ZnTe (F-43m), +3% biaxial strain in the (001) plane, other dimensions held | HSE06@PBE | calculated band gap 1.8 eV [measured: unstrained ZnTe (F-43m): band gap 2.26 eV (298 K)]
SnSi$_2$O$_6$ (C2) | HSE06 hybrid DFT | calculated band gap 5.0 eV
K2Au2I3Br3 (Fmm2) | HSE06 hybrid DFT | calculated band gap 0.9 eV
SnWO$_5$ (I4mm) | r2SCAN meta-GGA | calculated band gap 2.6 eV
Sn$_4$S$_5$Se$_3$ (Cm), -2% biaxial strain parallel to (001) | DFT (PBEsol) | calculated band gap 0.4 eV [measured: unstrained SnS1.25Se0.75 (alloy, P-3m1): optical gap 1.71 eV (300 K, piezoreflectance)]
Ag$_6$InSn (P4/mmm), -1.5% biaxial strain parallel to (001) | DFT (PBEsol) | calculated band gap 0.0 eV
In$_2$GaAlS$_6$ (P-6m2) | GLLB-SC | calculated band gap 1.3 eV
Ti$_5$C$_2$N$_3$ (C2/m), +1.5% (001) biaxial strain, out-of-plane dimension fixed | DFT (PBEsol) | calculated band gap 0.0 eV
Ga2PAs (P3m1), P3m1 order with 17% unlike pairs | DFT-LDA | calculated band gap 0.9 eV [measured: Ga2PAs (alloy, F-43m): band gap 2.0 eV (300 K)]
rutile (titanium(IV) oxide) | B3LYP | calculated band gap 3.7 eV [measured: band gap 3.1 eV (rutile)]
cubic Cs2LiSbCl6 (Fm-3m, cubic), 4 GPa | WC | calculated band gap 2.8 eV
NaCuGaS$_3$ (Imm2) | PBE+D4 | calculated band gap 0.0 eV